We ran r²SCAN on LiMn2GaN (P4/mmm) and found that its site magnetic moment (max.) is 2.97 μ_B, its net magnetization is 0.00 T, its unsigned degree of spin polarisation at E_F is 0.0 % and its energy of the lowest non-ferromagnetic order relative to the ferromagnetic state is -87 meV per magnetic atom.

When Ra2AcBiO6 (I4/m) is calculated with HSE06, the calculated band-gap energy is 3.4 eV.

When Mn2RuP2 (P-4m2) is calculated with r²SCAN, the E_form is -0.5 eV per atom.

When CrVO4-type VPO4 (Cmcm) is calculated with r2SCAN+U, the net magnetic moment μ is 0.0 μ_B/atom.

When Rb4CuO4 (P-1) is calculated with r²SCAN, the site magnetic moment (max.) is 1.02 μ_B, the net magnetization is 0.00 T and the energy of the lowest non-ferromagnetic order relative to the ferromagnetic state is -3 meV per magnetic atom.

We ran r²SCAN on MgTiB (P63/mmc) (no spin) and found that its atomic volume is 14 Å^3/atom.

We ran HSE06 on Li2CaGeO4 (I-42m) and found that its calculated band-gap energy is 6.2 eV.

We ran PBEsol, fully quasi-harmonic on ThP2 (Pnma) and found that its full-QHA α_V/3 at 300 K (PBEsol) is 7.6 ×10⁻⁶ K⁻¹.

When LuMgBC2 (P4/nmm) is calculated with r²SCAN, the E_form is -0.3 eV per atom.

When B2 MnHg is calculated with PBE, the mass per unit volume is 11.78 g/cc, the energy of cohesion is 1.73 eV per atom and the total density of states (TDOS) at E_F is 0.58 per eV per atom.

In experiments on LuFeO3 (orthorhombic distorted perovskite, Pnma), the Néel temperature is 622 K (canted antiferromagnet, printed as Curie temperature). When LuFeO3 (R3c) is calculated with r2SCAN linear response, Monte Carlo, the Néel temperature from linear-response theory is 633 K.

When Y2Te3 (R-3m) (spin polarization neglected) is calculated with r2SCAN+rVV10, the calculated lowest direct bandgap is 1.92 eV.

When FeCo2Ir5 (C2/m) is calculated with r²SCAN, the site magnetic moment (max.) is 3.22 μ_B, the net magnetization is 0.00 T, the unsigned degree of spin polarisation at E_F is 0.0 % and the energy of the lowest non-ferromagnetic order relative to the ferromagnetic state is -62.9 meV per magnetic atom.

In the lab, Sr2MnReO6 (P21/c) shows a saturation moment per atom of 0.28 μB (double perovskite, 4.2 K, at 5 T). We ran r2SCAN+U on Sr2MnReO6 (P21/c) and found that its net magnetic moment μ is 0.4 μ_B/atom.

When Ba2Mg14Al3 (R-3m) is calculated with r²SCAN, the atomic volume is 25 Å^3/atom.

We ran r2SCAN+rVV10 on NaAuCl2 (C2/m) and found that its E_form is -1.2 eV per atom.

When Ti3Al (P63/mmc) is measured, the volume is 16.72 Å³/atom (300 K, diffraction). We ran r²SCAN on Ti3Al (P63/mmc) and found that its atomic volume is 17 Å^3/atom.

We ran r2SCAN+rVV10 on NaFeSe2 (Pna21) and found that its net magnetic moment μ is 0.0 μ_B/atom.

When Ni6AlSi2 (P-62m) is calculated with PBE, the atomic volume is 11 Å^3/atom.

When BaCo(CO3)2 (R-3m) is calculated with r²SCAN, the site magnetic moment (max.) is 2.58 μ_B and the net magnetization is 0.00 T.

When InAl3O3N2 (P63mc) is calculated with r²SCAN, the atomic volume is 11 Å^3/atom.

When La2Os2I (P63/mmc) is calculated with r²SCAN, the atomic volume is 29 Å^3/atom.

When La(CN2)Cl (Pnma) is calculated with r²SCAN, the high-frequency dielectric constant ε_∞ (r2SCAN) is 4.41.

When Fe2OCl4 (Cmc21) is calculated with PBE+U, the E_form is -1.2 eV per atom.